First-principles data

Q: What does HSE06+D3 give for LiBaCO₃F (#188)?
A: The computed least direct gap is 6.30 eV, the density is 4.17 g/cm³ and the energy above competing phases is 48 meV/atom.

Q: What does hybrid DFT (HSE06) give for GaCsOI₂ (#57)?
A: The computed least direct gap is 3.90 eV.

Task: estimate the hybrid DFT (HSE06) result for ZnGeN₂ (#115).
Answer: computed least direct gap 2.51 eV and density 6.11 g/cm³
In experiments on ZnGeN2 (Pna21), the band gap is 3.2 eV (powder, diffuse reflectance at room temperature).

Q: What does hybrid DFT (HSE06) give for MgBr₂ (#164)?
A: The computed least direct gap is 5.50 eV.
As measured, it has a band gap of 8.2 eV.